Computed values

At the r2SCAN level, Cr substituting for Zr in reidite (ZrSiO4) (space group I41/a) (1 in 8) (remark: doubtful) shows a substitutional energy of 7.7 eV.
At the HSE06 level, substitutional selenium on the chlorine site in triclinic TlThTe2Cl (space group P-1, triclinic) (site fraction 1/6) shows a computed largest Eg near the Fermi energy of 1.515 eV and a computed HOMO-LUMO gap of 0.000 eV.
At the PBEsol level, tetragonal TaNi3Al2 intermetallic (space group P4/mmm, tetragonal) shows a density of electronic states g(E) within roughly 0.4 eV on either side of the Fermi level of 0.658 states/eV per atom.
According to r2SCAN, a (101) slab of tetragonal Sc4IrBi2 intermetallic (space group I4/mcm, tetragonal) (12.3 Å thick layer) has an E_vac − EF of 3.6 eV.
At the PBEsol level, orthorhombic Ag2Au6Sn intermetallic (space group Immm, orthorhombic) shows a formation enthalpy of -0.1 eV atom⁻¹.
At the PBEsol level, a (110)-oriented slab of SrCa4Mg intermetallic (film thickness ~8 Å, plane indexed on the ordered lattice, Cd replacing the outermost Ca atoms) shows an E_vac − EF of 3.1 eV.
When undoped Bi2MgO6 (P42/mnm) is measured, the band gap is 1.8 eV (powder, optical band gap). According to HSE06, substitutional manganese on the bismuth site in trirutile-type Bi2MgO6 (site fraction 1/8) has a computed largest Eg near the Fermi energy of 0.669 eV, a computed HOMO-LUMO gap of 0.669 eV, a M_tot per cell of 2 μB and a highest spin moment of any atom of 2.747 μB.
At the PBEsol level, tetragonal AgSbH4F2 (space group I4/mmm, tetragonal) shows a cell volume per atom of 15 Å3/atom.
According to LDA, Mn substituting for Ni in Ni2B (space group I4/mcm) (1 in 16) has a density of electronic states g(E) within roughly 0.4 eV on either side of the Fermi level of 0.661 states/eV per atom, a spin polarisation near the Fermi level of -2.68 %, a M_tot per cell of 3.049 μB and a highest spin moment of any atom of 2.331 μB.
At the r²SCAN+rVV10 level, a neutral tellurium monovacancy (site 3 of 4) in hexagonal molybdenum vanadium telluride (Mo3VTe8) (space group P-6m2, hexagonal) (periodic cell with 36 atoms) shows a M_tot per cell of 5.059 μB and a highest spin moment of any atom of 1.254 μB.
At the PBEsol level, triclinic Pd4Ba2SbS7 (space group P1, triclinic) (pair in the middle configuration) (remark: doubtful: the reference from which the result counts may be unsound) shows an E(pair) − E(isolated defects) of -0.725 eV.
According to MACE-MPA-0 (machine-learned potential), trigonal lanthanum copper indium oxide (LaCu2InO4) (space group P-3m1, trigonal) has a single-crystal elastic constant C44 of 16.24 GPa, a ν_VRH of 0.382, a longitudinal sound speed in the polycrystalline material of 5.048 km/s, an aggregate shear-wave velocity VS of 2.210 km/s and a θD^el of 291.4 K.
According to PBEsol, a neutral cobalt monovacancy (site 1 of 2) in hexagonal IrCo6Ni intermetallic (space group P-6m2, hexagonal) (periodic cell with 24 atoms) has a density of electronic states g(E) within roughly 0.4 eV on either side of the Fermi level of 1.174 states/eV per atom, a spin polarisation near the Fermi level of -28.57 %, a M_tot per cell of 30.18 μB and a highest spin moment of any atom of 1.732 μB.
Experimentally, As (R-3m) has a work function of 3.75 eV (polycrystal, not well substantiated, photoelectric). At the rVV10 level, a sheet of gray As (space group R-3m) (3 layers) (remark: doubtful) shows an E_vac − EF of 4.5 eV.
At the r2SCAN level, a (110) slab of tetragonal V2MoCr intermetallic (space group P4/mmm, tetragonal) (4.2 Å thick layer) shows a density of electronic states g(E) within roughly 0.2 eV on either side of the Fermi level of 1.287 states/eV per atom.
At the OFR2 level, Ca5Ge3 (space group I4/mcm) (remark: doubtful: the average over energy may be far from the value at the Fermi level itself, and can even change the other way) shows a density of electronic states g(E) within roughly 0.4 eV on either side of the Fermi level of 0.509 states/eV per atom.
At the r2SCAN level, the (001) surface of IrNiO4 (space group P2/c) (10.0 Å film) shows a density of electronic states g(E) within roughly 0.2 eV on either side of the Fermi level of 0.417 states/eV per atom, a spin polarisation near the Fermi level of 29.51 % and a highest spin moment of any atom of 1.309 μB.
At the LDA level, substitutional lead on the strontium site in beta-HfSrS3 (site fraction 1/8) shows a computed largest Eg near the Fermi energy of 1.373 eV and a computed HOMO-LUMO gap of 1.373 eV.
According to r²SCAN+rVV10, an orthorhombic FeSeO4(100) slab (space group Pmn2_1, orthorhombic) (11.9 Å thick layer) (remark: not the ground state) has a highest spin moment of any atom of 3.524 μB.
According to AM05, trigonal TaWCo4 intermetallic (space group P-3m1, trigonal) has a density of electronic states g(E) within roughly 0.4 eV on either side of the Fermi level of 1.466 states/eV per atom.
According to HSE06, a (100) slab of orthorhombic zirconium iridium phosphide (ZrIrP) (space group Pnma, orthorhombic) (9.7 Å thick layer) (remark: doubtful: it includes the strain energy of another functional's geometry) has a surface energy γ of 2.6 J/m2.
At the HISS level, a (110)-oriented slab of LaAgCu intermetallic (film thickness ~8 Å, plane indexed on the ordered lattice, Y replacing the outermost La atoms) shows a density of electronic states g(E) within roughly 0.2 eV on either side of the Fermi level of 0.517 states/eV per atom.
At the r²SCAN+SOC level, MoW6Al (space group C2/m) shows a density of electronic states g(E) within roughly 0.4 eV on either side of the Fermi level of 0.500 states/eV per atom.
According to PBEsol, tetragonal Au2Ag2GeSb3 (space group P4/mmm, tetragonal) has a formation enthalpy of 0.1 eV atom⁻¹.